Computed values

According to PBE+D3(BJ), TaSnS3Se (Pm) has a mean spacing of the layers of 5.764 Å.
According to HSEsol, GeC₇ (P4̄3m, no. 215) has a calculated widest gap near the Fermi level of 3.376 eV and a calculated gap between filled and empty levels of 3.376 eV.
At the r2SCAN+rVV10 level, Re3MoS5Se3 (Pm) shows a calculated band gap of 0.0 eV.
At the GGA-PBEsol level, a neutral aluminum self-interstitial in GaAl₆Sb₇ (I4̄m2, no. 119) (28-atom supercell) shows a largest shift of a host atom of 0.081 Å.
According to GGA-PBEsol, YVRu₂ (P4/mmm, no. 123) has a volume of 16 Å³ per atom.
At the MACE-MPA-0 (machine-learned potential) level, SnGeSi₂O₈ (C2, no. 5) shows a volume of 17 Å³ per atom.
According to r2SCAN+D3(BJ)-ATM, the (110) surface of TiAgAl2 (P4/mmm) (10.2 Å film) has a surface energy of 1.7 J/m².
According to WC, the (0001) surface of hexagonal Gd2O3 (P-3m1) (6.0 Å film) has a magnetic moment of 2.8 μB per atom.
At the r²SCAN level, a (100) slab of MoGeSi (I4mm, no. 107) (11.5 Å thick film) shows a surface energy of 2.4 J/m².
At the RPBE level, a (100) slab of CaMnSi (P4/nmm, no. 129) (3.9 Å thick film) (remark: doubtful: it includes the strain energy of another functional's geometry) shows a surface energy of 1.1 J/m².
At the r²SCAN level, ordered AlAs₀.₈Sb₀.₂ (I4̄m2, no. 119) (remark: doubtful: it includes the strain energy of another functional's geometry) shows a formation energy of -0.5 eV per atom.
According to r²SCAN, a (010) slab of InAl₂AsSb₂ (Cm, no. 8) (4.4 Å thick film) has an electron affinity of 3.7 eV.
At the GGA-PBEsol level, a neutral calcium-site vacancy in cubic Laves phase CaIr₂ (24-atom cell, Ca-rich growth conditions) shows a formation energy of 3.9 eV.
At the GGA-PBE level, a neutral scandium-site vacancy (site 1 of 3) in YSc₂N₃ (C2/m, no. 12) (24-atom supercell) (remark: doubtful: the moment doesn't fit the electron count, so bands are partly filled on this k-mesh) shows a net spin moment of the cell of 2.106 μB and a largest spin moment on one atom of 0.265 μB.
At the LDA level, body-centered cubic Sr shows a volume of 48 Å³ per atom. Experimentally, Sr (Fm-3m) has a volume of 56.32 Å³/atom (diffraction).
At the HSE06 level, the (100) surface of Hg2MgSeTe2 (I-4m2) (9.2 Å film) shows an ionization energy of 5.8 eV.
According to r²SCAN, a neutral Sb vacancy (site 1 of 2) in SbNiO3 (R3) (40-atom cell) (remark: doubtful) has a net spin moment of the cell of 0.282 μB and a largest spin moment on one atom of 1.632 μB.
According to GGA-PBEsol, the (110) surface of CoPtAuCu (Pmm2) (8.9 Å film) has a work function of 5.1 eV.
According to HSEsol, a (0001) slab of 4H diamond (C) (P6₃/mmc, no. 194) (12.4 Å film with H-terminated surfaces) has an electron affinity of 0.8 eV.
According to LDA, a neutral nitrogen self-interstitial in delta-HfN (32-atom cell, Hf-rich growth conditions) (remark: doubtful: it includes the strain energy of another functional's geometry) has a formation energy of 6.8 eV.
At the SevenNet-0 (machine-learned potential) level, ZnSiO3 (Ibam) shows a formation energy of -2.3 eV per atom. Experiment gives ZnSiO3 (phase not stated) a formation enthalpy of -294.6 kcal/mol (298 K).
At the r2SCAN+D4 level, Al₂Cu (Cmcm, no. 63) shows a density of states within about 0.4 eV of the Fermi level of 0.323 states/eV per atom.
According to GGA-PBEsol, a (112̄0) slab of ordered NiS₀.₅Se₀.₅ (P6̄m2, no. 187) (5.3 Å thick film) has a work function of 5.0 eV.
At the GGA-PBE level, a neutral aluminum-site vacancy (site 3 of 3) in CrAl₃O₆ (R3, no. 146) (40-atom supercell) shows a net spin moment of the cell of 8.999 μB and a largest spin moment on one atom of 2.729 μB.
According to PBE0+D3(BJ), a (100) slab of ordered RuGe₀.₅Si₀.₅ (P2₁, no. 4) (9.6 Å thick film) (remark: doubtful: the run may have ended in a false, metastable or unconverged electronic or spin state) has a calculated band gap of 0.0 eV. Experimentally, bulk RuGe0.5Si0.5 (alloy, P213) has a band gap of 0.2 eV (electrical transport).
According to revPBE, a (100) slab of GeSiN₂O (P2₁, no. 4) (4.8 Å thick film) has an electron affinity of 4.0 eV.
At the PBE+D3(BJ) level, a sheet of VOBr (Pmmn) (2 layers) shows a work function of 4.9 eV.
According to GGA-PBEsol, stannite-type Cu₂HgSiTe₄ has a calculated gap between filled and empty levels of 0.041 eV.
At the GGA-PBEsol level, a phosphorus substitutional on arsenic in ZnSiAsBi (R3m, no. 160) (substitution level 1/7) shows a substitution energy of -0.2 eV.
At the GGA-PBEsol level, ordered Mg₀.₅Zn₀.₅O (P3m1, no. 156) shows a volume of 12 Å³ per atom.
At the RPBE+D3 level, a tin substitutional on arsenic in ilmenite-type LiAsO₃ (R3̄, no. 148) (substitution level 1/8) shows a calculated widest gap near the Fermi level of 3.721 eV and a calculated gap between filled and empty levels of 0.000 eV.
According to LDA, the (110) surface of BN (F-43m) (10.3 Å film) has an ionization energy of 7.0 eV.